DFT results

crystal, space group, case, functional, remark, result, expt.
WNb, Pm3̄m, at 4 GPa, GGA-PBE, without LO-TO splitting, top zone-centre optical mode 235 cm-1, -
Sn₄PbGeSe₆, C2/m, -, r²SCAN, -, enthalpy of formation -0.40 eV atom⁻¹, -
Ti₃TaNb₄Ru₈, P4mm, at 4 GPa, GGA-PBE, -, mean atomic volume 15.2 Å³ per atom, -
GeSi₃, P2/m, +0.8% biaxial strain in the (001) plane, GGA-PBEsol, -, first-shell Ge bond distance (max.) 2.445 Å; ε_zz (z normal to the (001) plane) -0.386 %, -
GaAlN₂, R3̄m, +2% biaxial strain in the (0001) plane, GGA-PBEsol, -, lowest optical-branch frequency at the BZ center (negative for an imaginary mode) 178.5 cm-1; average ε_∞ 6.571; long-wavelength index of refraction (isotropic average) 2.563; extraordinary minus ordinary refractive index -0.027, "Al0.5Ga0.5N (alloy, P63mc): electronic permittivity = 4.4 (film, in the basal plane, infrared ellipsometry)"
WSn3Se8, P-3m1, -, rev-vdW-DF2, -, enthalpy of formation -0.22 eV atom⁻¹, -
cubic lanthanum aluminum oxide, Pm3̄m, +2.25% biaxial strain in the (001) plane, LDA, without LO-TO splitting, top zone-centre optical mode 754 cm-1, -
HfTiS4, P-3m1, +2.4% uniaxial strain along [0001], r2SCAN+rVV10, -, strain-induced change in total energy 1.001 meV/atom; σ_uniaxial (tensile > 0) 0.778 GPa, -
AlB₃Sb₄, P6̄m2, -, GGA-PBE, doubtful: it includes the strain energy of another functional's geometry, enthalpy of formation 0.98 eV atom⁻¹, -
Ge₂Si, P3m1, -0.75% uniaxial strain along [11-20], GGA-PBEsol, -, mean atomic volume 21.8 Å³ per atom, -
NaLaSn₂O₆, Pmm2, -, GGA-PBE, -, calculated smallest valence-to-conduction band gap at the same k-point 2.242 eV, -
ZrSi₃C₄, R3m, -, RPBE, -, mean atomic volume 12.1 Å³ per atom, -